Task: estimate the PET-OMat-S (machine-learned potential) result for ordered Mg₀.₅Zn₀.₅ (space group No. 59).
Answer: cell volume per atom 19 A^3/atom

Measurements on GaP (F-43m) find a volume of 20.24 Å³/atom (diffraction).
Task: estimate the SevenNet-l3i5+D3(BJ) (machine-learned potential) result for wurtzite GaP (space group P63mc).
Answer: cell volume per atom 20 A^3/atom

Task: estimate the PET-OMat-S (machine-learned potential) result for the tantalum vanadium titanium oxide TaVTi₂O₈ (space group No. 71).
Answer: cell volume per atom 11 A^3/atom

Task: estimate the DFT (r2SCAN) result for SnHfSi₂O₈ (space group No. 82).
Answer: cell volume per atom 10 A^3/atom

Q: What does PBE+D3(BJ) give for Mo4S3Se2Te3 (space group Pm)?
A: The cell volume per atom is 21 A^3/atom.

Task: estimate the r2SCAN+D3(BJ) result for WSeTe (space group No. 6).
Answer: cell volume per atom 23 A^3/atom

Task: estimate the DFT (LDA) result for MgHg2ZnTe4 (space group I-4).
Answer: cell volume per atom 32 A^3/atom

Task: estimate the MACE-MPA-0+D3(BJ) (machine-learned potential) result for CdZnGeO4 (space group Pmma).
Answer: cell volume per atom 12 A^3/atom

Task: estimate the SevenNet-l3i5 (machine-learned potential) result for Ga₆PAs₅ (space group No. 8).
Answer: cell volume per atom 23 A^3/atom

In the lab, CdTe (F-43m) shows a volume of 34.01 Å³/atom (diffraction).
Task: estimate the PET-OMat-S+D3(BJ) (machine-learned potential) result for wurtzite CdTe (space group No. 186).
Answer: cell volume per atom 35 A^3/atom

When WO2 (P21/c) is measured, the volume is 11.09 Å³/atom (diffraction).
Q: What does revPBE give for the tungsten oxide WO₂ (space group No. 70)?
A: The cell volume per atom is 11 A^3/atom.

In experiments on NaF (Fm-3m), the volume is 12.44 Å³/atom (303 K, diffraction).
Task: estimate the DFT-PBEsol result for rock-salt NaF (space group No. 225).
Answer: cell volume per atom 12 A^3/atom

Q: What does DFT (r2SCAN) give for ordered Si₀.₅Sn₀.₅ (space group No. 51)?
A: The cell volume per atom is 27 A^3/atom.

Q: What does DFT-PBE give for Ga2SbP (space group P-4m2)?
A: The cell volume per atom is 25 A^3/atom.

Task: estimate the DFT (r2SCAN) result for ordered Cd₀.₆₂₅Hg₀.₃₇₅S₀.₁₂₅Se₀.₁₂₅Te₀.₇₅ (space group No. 1).
Answer: cell volume per atom 33 A^3/atom

Q: What does PBE+D3(BJ) give for ordered W₀.₅Mo₀.₅Te₂ (space group No. 8)?
A: The cell volume per atom is 24 A^3/atom.